{"formula": "SnGe", "sg": "R-3m", "xc": "DFT-PBE", "a-axis lattice constant [angstrom]": 4.392, "unit-cell parameter c [angstrom]": 21.52}
{"formula": "HfMoNi2Si8", "sg": "#10", "xc": "DFT-PBE", "remark": "doubtful: it includes the strain energy of another functional's geometry", "mixing energy relative to HfNiSi4 and MoNiSi4 in the R-3m structure [meV/atom]": 16.93}
{"formula": "HfZr2N3 (10-10) surface", "sg": "#164", "case": "11.1 Å film", "xc": "DFT-PBEsol", "workfunction [eV]": 3.84}
{"formula": "ZrTiSi2", "sg": "#31", "case": "neutral vacancy on the Si sublattice (next to 2 Si, 4 Ti and 3 Zr), 32-atom cell", "xc": "DFT-PBE", "electronic DOS in a window of about ±0.4 eV centered on the Fermi energy [states/eV per atom]": 0.516}
{"formula": "SnGeSi4N8", "sg": "#6", "case": "neutral Ge antisite on the Si site (site 2 of 4), 28-atom cell", "xc": "DFT-PBE", "average nearest-neighbor outward relaxation at the defect site [angstrom]": 0.082, "largest atomic shift in the host crystal [angstrom]": 0.090}
{"formula": "HfZr3O8", "sg": "#38", "case": "neutral vacancy on the O sublattice (site 6 of 6), 24-atom cell, from the pure elements", "xc": "MACE-MPA-0 (machine-learned potential)", "formation energy [eV]": 6.02}
{"formula": "MgCd2ZnS4", "sg": "#6", "xc": "SevenNet-0 (machine-learned potential)", "isotropic shear modulus μ (Hill approximation) [GPa]": 19.46, "Young's modulus (Voigt–Reuss–Hill average) [GPa]": 52.26, "Poisson's ratio from the Hill-averaged bulk and shear moduli": 0.343}
{"formula": "In2Ga2AlP5", "sg": "#160", "xc": "PET-OMAD-S (machine-learned potential)", "remark": "without LO-TO splitting", "highest phonon wavenumber at q = 0 (without LO–TO splitting) [cm^-1]": 433}
{"formula": "4Hc-tantalum diselenide", "case": "two-dimensional crystal, 1 layer", "xc": "DFT-r2SCAN", "workfunction [eV]": 5.50, "observed": "TaSe2 (P63/mmc): work function 5.5 eV (film, 4 layers, in-situ ultraviolet photoemission)"}
{"formula": "Mg2Si", "sg": "Fm-3m", "case": "neutral Mg vacancy, 24-atom cell, Si-rich", "xc": "MACE-MPA-0 (machine-learned potential)", "formation energy [eV]": 1.12}
{"formula": "Au3CuIn2", "sg": "#99", "case": "Au-site Hg (next to 1 Au, 4 Cu and 5 In), 1 in 12", "xc": "DFT-r2SCAN", "ΔE_sub [eV]": 0.59}
{"formula": "CoNiAl2", "sg": "P21", "xc": "DFT-PBE", "remark": "doubtful: it includes the strain energy of another functional's geometry", "enthalpy of formation [eV/atom]": -0.51}
{"formula": "HfZrSi2", "case": "(100) film, about 11 Å thick (on the ordered crystal's own axes), with Ti for the outermost Zr", "xc": "DFT-PBE", "workfunction [eV]": 3.99}
{"formula": "TaNbN (100) surface", "sg": "#129", "case": "6.2 Å film", "xc": "DFT-PBE", "workfunction [eV]": 3.65}
{"formula": "CoNiCu", "sg": "#107", "xc": "DFT-PBE", "longitudinal sound velocity vl (polycrystalline) [km/s]": 5.597, "polycrystalline transverse sound velocity [km/s]": 2.968, "Debye temperature from elastic wave velocities [K]": 440.7}
{"formula": "ThCr2Si2-type LaCo2P2", "sg": "I4/mmm", "xc": "AM05", "electronic DOS in a window of about ±0.4 eV centered on the Fermi energy [states/eV per atom]": 0.864}
{"formula": "HfZr2Ti2N5", "sg": "#160", "case": "N-site S (next to 3 Hf and 3 Ti), 6.67% S", "xc": "DFT-PBEsol", "a-axis lattice constant [angstrom]": 3.159, "unit-cell parameter c [angstrom]": 38.56, "mean dopant–neighbour distance over the 6 closest atoms [angstrom]": 2.438, "relative variation of the volume per atom [%]": 3.452}
{"formula": "L12 Ni3Fe (111) surface", "case": "8.2 Å film", "xc": "WC", "electronic DOS in a window of about ±0.2 eV centered on the Fermi energy [states/eV per atom]": 0.862, "spin polarization near EF [%]": -67.51, "largest local spin magnetic moment μ_spin [μ_B]": 2.952}
{"formula": "CuInO2 (copper indium oxide)", "sg": "#156", "case": "(11-20) surface, 6.9 Å film", "xc": "revPBE", "electronic DOS in a window of about ±0.2 eV centered on the Fermi energy [states/eV per atom]": 0.675}
{"formula": "Nb2CAs MAX phase", "xc": "DFT-r2SCAN", "a-axis lattice constant [angstrom]": 3.343, "unit-cell parameter c [angstrom]": 11.88, "observed": "a = 3.31, c = 11.9 Å (MAX phase)"}
{"formula": "FeCoNi (100) surface", "sg": "#107", "case": "3.7 Å film", "xc": "WC", "magnetization M [μB per atom]": 1.82}
{"formula": "In6Se3Te2S", "sg": "#8", "case": "two-dimensional crystal, 2 layers", "xc": "revPBE+D3(BJ)", "remark": "doubtful", "ionisation energy [eV]": 5.25}
{"formula": "Hf2Zr2Te3Se3S2", "case": "two-dimensional crystal", "xc": "DFT-PBE", "mixing energy relative to isostructural Hf2Zr2Se3S5 and Hf2Zr2Te5Se3 sheets [meV/atom]": 0.164}
{"formula": "Ge4H", "case": "two-dimensional crystal", "xc": "DFT-PBEsol", "calculated min. direct gap [eV]": 0.309}
{"formula": "4H-SiC", "sg": "P63mc", "case": "Al substituting for Si (site 2 of 2), 1 in 16", "xc": "DFT-PBE", "remark": "doubtful: it includes the strain energy of another functional's geometry", "ΔE_sub [eV]": 1.65}
{"formula": "WMoSe4", "sg": "#51", "case": "two-dimensional crystal, 1 layer", "xc": "MACE-MPA-0+D3(BJ) (machine-learned potential)", "enthalpy of formation [eV/atom]": -0.56}
{"formula": "Si2CGe", "sg": "R3m", "case": "(11-20) surface, 5.2 Å film", "xc": "DFT-PBE", "mean NN distance [angstrom]": 2.007, "z_max − z_min of the slab's atomic positions [angstrom]": 4.783, "closest atom–atom distance [angstrom]": 1.811}
{"formula": "HfZrNi2Sn2 (11-20) surface", "sg": "#160", "case": "8.5 Å film", "xc": "DFT (LDA)", "E_surf [J m-2]": 2.25}
{"formula": "MgHgZn2O4 (11-20) surface", "sg": "#156", "case": "8.4 Å film", "xc": "DFT-PBE", "E_vac − E_CBM [eV]": 4.88}
{"formula": "HfZrN2", "sg": "C2/m", "xc": "DFT-PBEsol", "V/N [Å³/atom]": 11.6}
{"formula": "MoCrC2", "sg": "P-3m1", "case": "(10-10) surface, 9.7 Å film", "xc": "DFT-PBEsol", "remark": "doubtful", "E_surf [J m-2]": 2.46}
{"formula": "SnHfO3", "sg": "#148", "xc": "HSE06@PBE", "calculated E_gap [eV]": 2.99}